Computed values

Crystal  Space group  System  Theory  Remark  Result  observed
C14H24N2NiO15P4  C2/c  at 1.5 GPa  LDA  -  net magnetic moment 0.0 μB per atom  -
ordered Cd0.5Hg0.5S  Pna21  -  r2SCAN+SOC  -  calculated band gap 0.7 eV  -
LaY5As6  C2/m  +1% biaxial strain in the (010) plane  r2SCAN  -  calculated band gap 0.0 eV  -
Li2CdGeS4  I-42m  -  HSE06  -  calculated band gap 3.5 eV  Li2CdGeS4 (Pmn21): band gap = 3.15 eV
ordered Ba0.5Sr0.5Co2P4  P4/mmm  under an applied pressure of 12 GPa  PBEsol+DMFT  -  largest lasting moment of a d shell in the paramagnet 0.141 μB; largest instantaneous moment of a d shell 1.324 μB; mass enhancement of the quasiparticles 1.225  -
NbOBr2I  C2  -  mBEEF  doubtful: it includes the strain energy of another functional's geometry  formation energy -1.5 eV per atom  -
Zr2Ir2Cu  C2/c  -  BLYP  -  density of states within about 0.2 eV of the Fermi level 0.833 states/eV per atom  -
AlNbF8  Amm2  -  r2SCAN+D3(BJ)  doubtful: two programs disagree under rev-vdW-DF2  volume 13 Å³ per atom  -